Computed values

PBE gives Cd3Hg2S3Se2 (R3m) (-1.5% biaxial strain in the (0001) plane) a lattice constant a of 4.221 Å, a lattice constant c of 53.15 Å, a density of 6.030 g/cm³, a mean distance to the nearest neighbour of 2.587 Å, a shortest distance from S to its first shell of neighbours of 2.557 Å and a longest distance from S to its first shell of neighbours of 2.592 Å.
PET-OMat-S (machine-learned potential) gives RbZn$_4$As$_3$ (No. 123) (+1.5% biaxial strain in the (001) plane, other dimensions held) an energy relative to the unstrained cell of 2.990 meV/atom and a mean in-plane stress, positive in tension of 1.312 GPa.
MACE-MPA-0 (machine-learned potential) gives CoNiF$_4$ (No. 65) a lowest optical phonon at the zone centre (negative if imaginary) of 65.60 cm⁻¹.
LDA gives PbSi4C5 (R3m) a hole mass (harmonic mean over directions) of 0.612 m_e.
B3LYP gives rhombohedral antimony(III) selenide (remark: doubtful: the step to a band edge, which was taken from another method's bands, may not hold here) a computed band gap of 0.00 eV. Experimentally, Sb2Se3 (phase not stated) has a band gap of 1.2 eV (direct, approximate).
PBE gives Co3Cu3Sn2 (R-3m) a magnetic moment of 0.46 μB/atom.
PBEsol gives Heusler TiCo2Sn (Fm-3m) a magnetic moment of 0.50 μB/atom. In experiments on it, the saturation moment per atom is 0.49 μB.
PBE gives BaSrHfTiO$_6$ (No. 216) a computed band gap of 2.54 eV.
LDA (VWN) gives Ti$_5$Sn$_3$ (No. 193) a density of states within about 0.4 eV of the Fermi level of 0.924 states/eV per atom.
HSE06@PBE gives BaCaHf$_2$O$_6$ (No. 6) (+1.5% uniaxial strain along [010]) a computed smallest direct gap of 5.597 eV.
LAK predicts that HfZrO4 (P-4m2) (+3% biaxial strain in the (100) plane) has a computed smallest direct gap of 4.919 eV.
PBEsol gives Co$_3$Pt$_3$Al$_2$ (No. 69) (no spin) a computed band gap of 0.00 eV.
r2SCAN gives Ba$_2$FeSi$_2$O$_7$ (No. 113) a magnetic moment of 0.00 μB/atom. In the lab, it shows a saturation moment per atom of 0.3217 μB (tetragonal melilite, single crystal, 0.6 K, pulsed-field magnetization).
PET-OMat-S (machine-learned potential) gives NbSTe (No. 216) a volume of 24.9 Å³/atom.
PBEsol predicts that ZrSiO4 (P2/c) has a formation energy of -2.97 eV/atom. Measurements on ZrSiO4 (phase not stated) find a formation enthalpy of -484 kcal/mol (298 K).
PBEsol gives NiZn (No. 123) (on the lattice of PdZn) a density of states within about 0.2 eV of the Fermi level of 0.369 states/eV per atom, a mean Fermi velocity of 6.639 10⁵ m/s, a shear modulus (Hill average) of 38.06 GPa, a Young's modulus (Hill average) of 94.99 GPa, an elastic constant C11 of 107.8 GPa and an elastic constant C12 of 28.20 GPa.
PET-OMat-S (machine-learned potential) predicts that cubic yttrium(III) hydride has a volume of 8.6 Å³/atom. Experimentally, YH3 (P-3c1) has a volume of 9.57 Å³/atom (diffraction).
r2SCAN gives PtRu$_3$SiGe$_3$ (No. 6) a computed band gap of 0.00 eV.
PBE+D3(BJ) predicts that TiPS3 (R-3) (+2% biaxial strain in the (0001) plane, other dimensions held) has a density of states within about 0.2 eV of the Fermi level of 0.464 states/eV per atom, a spin polarisation near the Fermi level of 3.71 %, a largest spin moment on one atom of 0.499 μB, an energy relative to the unstrained cell of 6.769 meV/atom and a mean in-plane stress, positive in tension of 3.052 GPa.
GW (G0W0@PBE) gives wurtzite zinc(II) sulfide (No. 186) (+2% biaxial strain in the (0001) plane) a computed band gap of 3.04 eV. Experimentally, unstrained ZnS (2H, P63mc) has a band gap of 3.91 eV (2 K, gap at Gamma).
WC predicts that rhombohedral barium titanium oxide (+1.6% biaxial strain in the (10-10) plane) (remark: doubtful) has a hole mass (harmonic mean over directions) of 1.305 m_e.
PET-OMat-S (machine-learned potential) gives Na3As-type trisodium antimonide a bulk modulus of 18 GPa.
PET-MAD-S 1.6 (machine-learned potential) gives magnesium dihydride (MgH$_2$) (No. 136) (at 16 GPa) a volume of 8.0 Å³/atom.
LDA predicts that AlCNi3 (Pm-3m) (+1.5% uniaxial strain along [110]) has a density of states within about 0.2 eV of the Fermi level of 0.416 states/eV per atom.